Calculated properties

When rhombohedral BiSbTe3 in R3m (biaxially strained by -0.75% in the (0001) plane) is calculated with PBE+D3(BJ), the atomic volume is 32 Å³/atom.
When CsCaI2Br in Pmmm is calculated with DFT-r2SCAN, the calculated energy band gap is 4.3 eV.
We ran PW91 on scrutinyite-type tin dioxide and found that its calculated energy band gap is 1.3 eV. In the lab, SnO2 (Pbcn) shows a band gap of 3.74 eV (film, optical transmission).
We ran HSE06@PBE on CdI2-type tin diselenide ([1-100], [0001] shear strain component = +5.4%) and found that its calculated minimum direct energy gap is 1.793 eV. Measurements on unstrained SnSe2 (P-3m1) find a smallest direct gap of 1.62 eV (optical measurement).